DFT results

When LuMn3Ni4O12 in #204 is calculated with PBE+U, the largest local magnetic moment (spin contribution) is 3.940 μB.
When rutile IrO2 is calculated with PET-MAD-S 1.6 (machine-learned potential), the volume per atom is 10.6 Å3/atom. Experimentally, it has a volume of 10.68 Å³/atom (diffraction).
We ran r2SCAN meta-GGA on BaAlSi in #187 ((0001) biaxial strain, ε = -1%) and found that its lowest zone-center optical phonon frequency (negative if imaginary) is 114.4 1/cm.
When ordered Ga0.5Al0.5P in #156 (under uniaxial strain of +1.5% in the [0001] direction) is calculated with DFT-LDA, the mean transverse normal strain is -0.278 %.
We ran GGA-PBE on ordered Zr0.25Hf0.75O2 in #115 (remark: doubtful) and found that its harmonic mean of the directional hole effective masses is 2.185 m_0.
When SrLaZnSbO6 in #216 is calculated with GGA-PBE, the theoretical density is 6.446 g/cc, the mean NN distance is 2.163 Å, the unit-cell parameter a is 8.068 Å and the Sb-site bond length averaged over the 6 nearest neighbours is 1.981 Å.
When wurtzite GaN (at 2.5 gigapascals) is calculated with GGA-PBE, the calculated smallest direct gap is 1.807 eV. In the lab, GaN (P63mc) at ambient pressure shows a band gap of 3.44 eV (direct).
We ran SevenNet-0 (machine-learned potential) on GdLaO3 in #156 and found that its elastic stiffness coefficient c44 is 52.91 GPa, its Poisson's ratio (Voigt–Reuss–Hill average) is 0.387, its aggregate compressional wave velocity VP is 4.595 km/s, its speed of sound (shear waves, polycrystal) is 1.973 km/s and its θD from elastic constants is 265.9 K.
When HfTi5C3N3 in #8 is calculated with WC, the calculated electronic band gap is 0.00 eV.
We ran GGA-PBE on Ti3Mo3Al2C4 in #156 (+2% biaxial strain in (10-10), no Poisson relaxation) and found that its DOS within ~0.4 eV of EF is 0.470 states/eV per atom, its energy difference ΔE with respect to the unstrained lattice is 13.33 meV per atom and its average in-plane stress (σxx + σyy)/2 (tensile > 0) is 8.234 GPa.
We ran LAK on Ge2SnSiO8 in Pmmm (remark: doubtful: it includes the strain energy of another functional's geometry) and found that its formation energy is -2.03 eV per atom.
When InGaN2 in P3m1 is calculated with GFN1-xTB (tight binding) (remark: without LO-TO splitting), the highest Γ-point phonon frequency is 466 1/cm.
We ran PET-OMat-S (machine-learned potential) on Fe3Co2Pt in P-3m1 (+1.12% shear strain between [11-20] and [0001]) and found that its energy difference ΔE with respect to the unstrained lattice is 0.094 meV per atom and its τ_shear is 0.267 GPa.
We ran GGA-PBE on NbWS2Te2 in #156 (under uniaxial strain of +1% in the [1-100] direction) and found that its DOS within ~0.2 eV of EF is 0.631 states/eV per atom.
We ran PBE+D3(BJ) on HfSSe in #12 and found that its calculated smallest direct gap is 0.412 eV.
We ran PBE0@PBE on SiCO4 in #4 ((010) biaxial strain, ε = +1.6%) and found that its calculated smallest direct gap is 9.309 eV.
When Na2PbSn in P63/mmc is calculated with GGA-PBEsol (remark: without LO-TO splitting), the highest Γ-point phonon frequency is 174 1/cm.
When MoCoSi4 in #166 (at 1.5 gigapascals) is calculated with r2SCAN meta-GGA, the unit-cell parameter a is 3.616 Å, the unit-cell parameter c is 22.19 Å, the theoretical density is 5.299 g/cc and the mean NN distance is 2.297 Å.
When Al2CS in #156 is calculated with PET-OMat-S (machine-learned potential), the volume per atom is 15.7 Å3/atom.
We ran GGA-PBEsol on LaO in Fm-3m and found that its volume per atom is 16.5 Å3/atom.
When KSn2SbF2 in #187 (at 2 gigapascals) is calculated with PET-OMat-S (machine-learned potential), the volume per atom is 23.9 Å3/atom.
We ran GGA-PBEsol on Cr2MnAs3 in #164 (remark: doubtful: the run may have ended in a false, metastable or unconverged electronic or spin state) and found that its formation energy is -0.07 eV per atom.
We ran GGA-PBEsol on HfNbCN in P4/mmm and found that its lowest zone-center optical phonon frequency (negative if imaginary) is 181.3 1/cm.
We ran revPBE on LaYAl2O6 in #123 (remark: doubtful: it includes the strain energy of another functional's geometry) and found that its formation energy is -3.22 eV per atom.